According to r2SCAN, Mg2ZnO3 in P-3m1 (-1.6% uniaxial strain along [0001]) has a mean atomic volume of 9.3 Å3/atom.
At the PBE level, MgLiP in #62 shows a mean atomic volume of 15.9 Å3/atom.
According to SevenNet-l3i5 (machine-learned potential), RbKMg2F6 in #123 has a mean atomic volume of 13.7 Å3/atom.
At the PBEsol level, ordered Ge0.5Si0.5O2 in #65 shows a mean atomic volume of 8.6 Å3/atom.
At the PBEsol level, Ga5AlN5P in #156 shows a mean atomic volume of 12.4 Å3/atom.
According to Stillinger-Weber (force field), ordered ZnS0.5Se0.5 in #156 ((0001) biaxial strain, ε = -0.75%) has a mean atomic volume of 21.2 Å3/atom.
At the MACE-MPA-0 (machine-learned potential) level, Sr2TiNbO6 in P4/mmm (+2.4% biaxial strain in the (110) plane) shows a mean atomic volume of 13.4 Å3/atom.
At the PBE level, ordered In0.5Ga0.5O in #194 shows a mean atomic volume of 13.2 Å3/atom.
According to PBEsol, MnFe in #123 (remark: doubtful) has a mean atomic volume of 10.1 Å3/atom.
At the PBE level, LaAlO3 in I4/mcm (+3% biaxial strain in the (001) plane) shows a mean atomic volume of 11.6 Å3/atom. When unstrained LaAlO3 (Pm-3m) is measured, the volume is 11.11 Å³/atom (diffraction).
According to PET-OMat-S+D3(BJ) (machine-learned potential), arsenic sulfoiodide (AsSI) in #62 ((001) biaxial strain, ε = -2%) has a mean atomic volume of 26.0 Å3/atom.
At the PBE+U level, Tl5VF8 in #166 shows a mean atomic volume of 23.2 Å3/atom.
According to PBEsol, HfSi5C3Ge3 in #156 has a mean atomic volume of 14.6 Å3/atom.
At the PBE level, Hf5CN4 in #166 (-0.75% strain applied along the [1-100] axis) shows a mean atomic volume of 11.8 Å3/atom.
At the SevenNet-l3i5 (machine-learned potential) level, ordered HgSe0.5S0.5 in #115 shows a mean atomic volume of 28.9 Å3/atom.
According to MACE-MPA-0 (machine-learned potential), Mn4O5 in #63 (remark: not the ground state) has a mean atomic volume of 11.1 Å3/atom.
At the PBEsol level, KFeF3 in Pm-3m (remark: not the ground state) shows a mean atomic volume of 13.6 Å3/atom. In experiments on KFeF3 (Pm-3m), the volume is 13.98 Å³/atom (diffraction).
At the SevenNet-0 (machine-learned potential) level, MoCu in #166 shows a mean atomic volume of 14.3 Å3/atom.
At the PET-OMat-S (machine-learned potential) level, MnFeNi6 in #123 ((001) biaxial strain, ε = -3.6%) shows a mean atomic volume of 10.7 Å3/atom.
According to PBE, paraelectric lithium metaniobate in #167 (at p = 4 GPa) has a mean atomic volume of 10.7 Å3/atom. Experimentally, LiNbO3 (R-3c) at ambient pressure has a volume of 10.29 Å³/atom (diffraction).
According to PBEsol, Ni6InAs in P4/mmm (-1.2% biaxial strain in the (100) plane) has a mean atomic volume of 11.6 Å3/atom.
At the PET-OMAD-S (machine-learned potential) level, Ta3VO10 in Pm (at 10 GPa) shows a mean atomic volume of 12.7 Å3/atom.
According to PBEsol, NaBaCeAsO6 in #216 ((001) biaxial strain, ε = -1.5%) has a mean atomic volume of 13.2 Å3/atom.
According to rigid-ion Morse (force field), Ba3ZrTi2O9 in #99 ((001) biaxial strain, ε = -2.4%) (remark: doubtful) has a mean atomic volume of 13.2 Å3/atom.